First-principles data

Compound  Space group  Case  experiment  Method  Result
Rb2CdO2 (rubidium cadmium oxide)  Pbcn, No. 60  -  -  hybrid DFT (HSE06)  computed bandgap 2.68 eV
TlNbO3 (thallium niobium oxide)  P4mm, No. 99  -  -  DFT (PBEsol)  shear modulus G 29 GPa; modulus of elasticity 76 GPa
Na4Sb2O5  P-1  -  -  DFT (r2SCAN)  bulk modulus B0 41 GPa
TiSi2N4  R-3, No. 148  -  -  hybrid DFT (HSE06)  net spin moment 0.00 μ_B/atom
LaYSe3  Cmcm  -  -  hybrid DFT (HSE06)  computed bandgap 1.18 eV
Np2Te3 (neptunium telluride)  Pnma, No. 62  -  -  r²SCAN+rVV10  cell volume per atom 31.8 Å3/atom
C-type Dy2O3  -  -  -  DFT (r2SCAN)  degree of elongation of the equilibrium particle shape 1; flatness of the equilibrium crystal shape 1; Wulff-shape surface energy Σγ_hkl A_hkl/ΣA_hkl 1.10 J/m²; E_f of a 5 nm nanoparticle -3.765 eV/atom; degree of sphericity of the equilibrium crystal habit 0.85
Na3C26(BH4)2  P3  -  -  r²SCAN+rVV10  D_calc 1.85 g/cc; energy above the lowest-energy combination of other phases 10 meV/atom; DOS at the Fermi level 0.06 per eV per atom
Sr2PtO4 (strontium platinum oxide)  Pbam, No. 55  -  -  hybrid DFT (HSE06)  computed direct gap Eg^dir 2.72 eV; computed Eg (with SOC) 2.54 eV
AgS16AsF6  C2/c, No. 15  -  volume 21.79 Å³/atom (diffraction)  r²SCAN+rVV10  cell volume per atom 20.8 Å3/atom
V2FePd3 intermetallic  P4/mmm, No. 123  treated as non-magnetic  -  DFT (r2SCAN)  cell volume per atom 13.4 Å3/atom
Li3Co2Mn3O8 (lithium cobalt manganese oxide)  Fmm2, No. 42  -  -  r²SCAN+U  largest local moment 3.42 Bohr magnetons; volume magnetization μ0M 0.62 T; energy by which FM order is favored over the best competing order -34 meV per magnetic atom
CsLa8Zn4Ge3AsO9  P21/m  -  -  hybrid DFT (HSE06)  computed bandgap 0.41 eV
BaPtSi  P213  (210) surface  -  DFT (r2SCAN)  workfunction 3.03 eV
Ca4N2Cl  R-3m, No. 166  -  -  DFT (r2SCAN)  bulk modulus B0 47 GPa
Sn2GeO6  P-421m, No. 113  -  -  hybrid DFT (HSE06)  cell volume per atom 11.1 Å3/atom